sodium iron trifluoride (110) in Cmcm, No. 63, film thickness 12.1 Å by PBE => calculated E_g 0.29 eV
B2 LiHg (110), film thickness 6.9 Å by r2SCAN => calculated E_g 0.00 eV
WTiTe2Se2, sheet by r2SCAN => calculated E_g 0.00 eV
AlInGa2P3As in Pm by GW (G0W0 from PBE) => calculated E_g 1.66 eV
Pb2SeTe in R-3m, No. 166 by PBE => calculated E_g 0.48 eV; vs experiment: PbSe0.5Te0.5 (alloy, Fm-3m): band gap 0.3 eV (300 K, optical gap)
Mg4Sn2SiGeN8 in P1, No. 1 by HSE06@PBE => calculated E_g 3.28 eV
Hf3ZrCN3 in Amm2, No. 38 by r2SCAN => calculated E_g 0.00 eV
Ta3NbO10 in Pm, No. 6 by HSE06 => calculated E_g 3.50 eV
RbBiO2 (001) in C2/c, No. 15, film thickness 10.1 Å by PBE => calculated E_g 2.19 eV
ferroselite (iron diselenide), (010) facet, film thickness 14.5 Å by HSEsol (remark: doubtful) => calculated E_g 0.81 eV; vs experiment: bulk FeSe2 (Pnnm): band gap 0.9 eV
B20 AlPt in P2_13, No. 198 by PBEsol => calculated E_g 0.00 eV; vs experiment: band gap 0 eV (a metal, no gap)
CdI2-type hafnium(IV) sulfide by HSE06 => calculated E_g 1.64 eV; vs experiment: band gap 2.0 eV (indirect)